r2SCAN run on Co3YSi2 (space group P6/mmm) finished: V/N = 13.4 Å³ per atom
r2SCAN run on GaHgLa (space group P6_3mc) finished: V/N = 25.2 Å³ per atom
r²SCAN+rVV10 run on cadmium telluride (CdTe) (space group P6_3/mmc) finished: V/N = 27.9 Å³ per atom; vs observed: CdTe (F-43m): volume 34.01 Å³/atom (diffraction)
r2SCAN run on VLi2NaO4 (space group I-42m) finished: V/N = 11.3 Å³ per atom
r2SCAN run on Rb3Lu2CrO6 (space group C2/m) finished: V/N = 15.1 Å³ per atom
PBE run on CaNaP (space group F-43m) finished: V/N = 26.0 Å³ per atom
r2SCAN run on Fe3TlNa2O6 (space group P1) finished: V/N = 15.9 Å³ per atom
r2SCAN run on Zn2PdLu (space group Fm-3m) finished: V/N = 16.5 Å³ per atom
r²SCAN+rVV10 run on NaSrBi (space group P-62m) finished: V/N = 32.9 Å³ per atom
r²SCAN+rVV10 run on AlPdCoTi (space group F-43m) finished: V/N = 13.8 Å³ per atom
PBE run on α-sodium molybdate finished: V/N = 14.0 Å³ per atom; vs observed: volume 13.50 Å³/atom (298 K, diffraction)
r²SCAN+U run on CrPdCl6 (space group P2/c) finished: V/N = 24.2 Å³ per atom
r²SCAN+rVV10 run on PaAsTe (space group P4/nmm) finished: V/N = 25.6 Å³ per atom
PBE run on hafnium monoboride (HfB) (space group Cmcm) finished: V/N = 13.0 Å³ per atom
HSE06 run on Zn3Cs2S4 (space group C2/c) finished: V/N = 26.6 Å³ per atom
r²SCAN+U run on OsCrBa2O6 (space group Fm-3m) finished: V/N = 12.7 Å³ per atom
r2SCAN run on Au7Ni2P (space group P-6m2), NSP calculation finished: V/N = 15.9 Å³ per atom
r²SCAN+rVV10 run on RhAcTe (space group P2_13) finished: V/N = 27.6 Å³ per atom
r²SCAN+U run on ULuF8 (space group P-4) finished: V/N = 12.4 Å³ per atom
r2SCAN run on Co2GeSi (space group P2_1) finished: V/N = 11.2 Å³ per atom
r2SCAN run on AuTlF4 (space group P4/m) finished: V/N = 19.8 Å³ per atom
r2SCAN run on ThFeNi4 (space group Cmmm) finished: V/N = 14.2 Å³ per atom
r²SCAN+rVV10 run on MoTaCl7 (space group P4_2/mmc) finished: V/N = 26.0 Å³ per atom
r²SCAN+U run on VMnCuO4 (space group Cmcm) finished: V/N = 11.6 Å³ per atom; vs observed: volume 11.67 Å³/atom (293 K, diffraction)